Experimentally, Fe3Se4 (C2/m) has a formation enthalpy of -235 kJ/mol (powder, 298.15 K, assessed thermochemical data). Calculations on monoclinic Fe$_{3}$Se$_{4}$ (triiron tetraselenide) in C2/m, no. 12 with WC (remark: doubtful: it includes the strain energy of another functional's geometry) yield a formation energy of -0.17 eV/atom.
Calculations on ZrMo2ReS8 in P3m1 (-1.2% biaxial strain in the (0001) plane) with PBE+D3(BJ) yield a lattice constant a of 3.223 Å, a lattice constant c of 23.83 Å, a density of 5.623 g/cm³, a mean distance to the nearest neighbour of 2.428 Å, a shortest distance from Mo to its first shell of neighbours of 2.415 Å and a longest distance from Mo to its first shell of neighbours of 2.418 Å.
With PET-OMat-S (machine-learned potential), we obtain for cubic ordered In$_{0.75}$Ga$_{0.25}$P in P$\bar{4}$3m, no. 215 ([110] axis strained uniaxially by -3.6%) an energy relative to the unstrained cell of 9.776 meV/atom and a uniaxial stress, positive in tension of -3.533 GPa.
Calculations on orthorhombic NbTa$_{5}$IrPt in Pmm2, no. 25 (lattice parameters set to NbMo$_{5}$IrPt values) with DFT-r2SCAN yield a density of states within about 0.2 eV of the Fermi level of 0.635 states/eV per atom.
Calculations on orthorhombic Ag$_{3}$Cu$_{3}$Pb$_{2}$ in Pmm2, no. 25 with PET-OMat-S (machine-learned potential) yield a volume of 18.8 Å³/atom.
Calculations on tetragonal Sc$_{5}$YN$_{6}$ in P4/mmm, no. 123 with DFT-PBEsol (remark: without LO-TO splitting) yield a highest zone-center phonon of 609 cm-1.
Calculations on orthorhombic Mn$_{3}$Ni$_{3}$Sn$_{2}$ in Amm2, no. 38 (biaxial ε$_{∥}$ = +2.4%, (001) plane) with DFT-PBEsol yield a lattice constant a of 4.302 Å, a lattice constant b of 5.465 Å, a lattice constant c of 9.126 Å, a density of 8.953 g/cm³, a mean distance to the nearest neighbour of 2.518 Å and a shortest distance from Ni to its first shell of neighbours of 2.477 Å.
With DFT-PBEsol, we obtain for L12 Pt3Sn in Pm-3m (remark: without LO-TO splitting) a highest zone-center phonon of 176 cm-1.
As measured, unstrained MgAg (Pm-3m) has a volume of 18.16 Å³/atom (diffraction). With vdW-DF-C09, we obtain for CsCl-type MgAg (biaxial ε$_{∥}$ = +0.75%, (111) plane) a volume of 18.0 Å³/atom.
Experimentally, MgO (Fm-3m) has an electronic permittivity of 2.944 (single crystal, 300 K) and a refractive index of 1.74 (mean index). With DFT-PBEsol, we obtain for MgO (magnesium monoxide) a mean electronic relative permittivity of 3.164, a long-wavelength refractive index (mean over directions) of 1.779 and a birefringence (extraordinary less ordinary index) of 0.000.
Calculations on orthorhombic PtNiGe$_{2}$ in Pmn2$_{1}$, no. 31 with DFT-r2SCAN yield a lattice constant a of 3.619 Å, a lattice constant b of 5.512 Å, a lattice constant c of 6.010 Å, a density of 11.05 g/cm³, a mean distance to the nearest neighbour of 2.424 Å and a shortest distance from Ge to its first shell of neighbours of 2.410 Å.
With DFT-PBEsol, we obtain for Sr4Al2TaNbO12 in I4/mmm (remark: doubtful) an electron effective mass of 0.41 m_e.